formula & symmetry & system & method & result & experiment \\
\hline
rammelsbergite (nickel diarsenide) & No. 58 & +0.8% biaxial strain parallel to (001) & DFT-r2SCAN & a-axis length 4.786 Å; lattice constant b 5.815 Å; length of lattice vector c 3.531 Å; crystal density 7.046 g/cm³; nearest-neighbor distance averaged over all atoms 2.361 Å; minimum first-shell distance around As 2.361 Å & NiAs2 (Pnnm): a = 4.758, b = 5.795, c = 3.544 Å (diffraction, on the paper's own axes); unstrained NiAs2 (rammelsbergite, Pnnm): density = 7.1 g/cm³ (specific gravity) \\
WSSe & No. 164 & - & PBE+D3(BJ) & a-axis length 3.216 Å; length of lattice vector c 12.47 Å; crystal density 8.768 g/cm³; nearest-neighbor distance averaged over all atoms 2.452 Å; minimum first-shell distance around W 2.413 Å; longest W bond length in the first coordination shell 2.531 Å & - \\
Sn2Pb3Si3 & No. 6 & -1.6% biaxial strain parallel to (001) & DFT-PBE & a-axis length 7.508 Å; lattice constant b 3.912 Å; length of lattice vector c 8.530 Å; crystal density 6.252 g/cm³; nearest-neighbor distance averaged over all atoms 2.587 Å; minimum first-shell distance around Si 2.349 Å & - \\
Sn3SSe2 & No. 69 & - & DFT-PBEsol & a-axis length 5.889 Å; lattice constant b 5.891 Å; length of lattice vector c 17.67 Å; crystal density 5.918 g/cm³; nearest-neighbor distance averaged over all atoms 2.911 Å & - \\